Calculations on NbWS4 (P-3m1) with LDA yield a theoretical band gap of 0.00 eV.
Calculations on Ge4Sb2BrI (Cm) with PBEsol yield a formation energy per atom of -0.05 eV/atom.
Calculations on Heusler ZrCu2Al (Fm-3m) with SCAN yield an atomic volume of 14.8 Å^3/atom.
With PBEsol, we obtain for SnCuTi (P63mc) (shear strain of +3% between the [1-100] and [11-20] directions) a mean distance to the closest neighbouring atom of 2.604 Å, a minimum first-shell distance around Sn of 2.514 Å and a longest Sn–neighbour distance in the first coordination sphere of 3.216 Å.
Calculations on HfSiC2 (P63mc) with WC yield a harmonic average of the effective mass of holes over crystal directions of 0.361 m_0.
With PBEsol, we obtain for Li2AgCd (F-43m) a density of states within about 0.2 eV of the Fermi energy of 0.363 states/eV per atom, an average electron speed at the Fermi level of 9.292 10⁵ m/s, a shear modulus (VRH average) of 13.33 GPa, a modulus of elasticity (Hill average) of 36.69 GPa, a single-crystal elastic constant C11 of 52.86 GPa and a single-crystal elastic constant C12 of 47.67 GPa.
With LAK, we obtain for TiHfN2 (P4/mmm) (+3% equibiaxial strain in (001), other strain components zero) a density of states within about 0.2 eV of the Fermi energy of 0.454 states/eV per atom, an average electron speed at the Fermi level of 6.818 10⁵ m/s, a strain-induced change in total energy of 37.36 meV per atom and an average in-plane stress (tensile positive) of 17.08 GPa.
Calculations on Cu2PI (P-6m2) with LDA yield a formation energy per atom of 0.17 eV/atom.
Calculations on TiKOSe (Pmm2) (under biaxial strain of +1.5% in the (100) plane) with PBEsol yield a net spin moment of 0.25 μB per atom.
Calculations on IrMoNi2Si4 (Pm) with PET-OMat-S (machine-learned potential) yield a lowest optical phonon frequency at Γ (imaginary shown as negative) of 114.2 cm^-1.
With PBEsol, we obtain for FeCu (P-6m2) (under biaxial strain of -3% in the (10-10) plane) a net spin moment of 1.16 μB per atom. Measurements on unstrained FeCu (alloy, Fm-3m) find a saturation moment per atom of 1.162 μB (0 K, saturation magnetization).
With GFN1-xTB (tight binding), we obtain for Al6PAs5 (Cm) a shear modulus (VRH average) of 29.27 GPa, a modulus of elasticity (Hill average) of 76.80 GPa, a Poisson's ratio (Voigt–Reuss–Hill average) of 0.312, a Vickers hardness predicted by an empirical model of 4.420 GPa, a polycrystalline longitudinal elastic wave velocity vl of 5.425 km/s and a vt (polycrystal) of 2.837 km/s.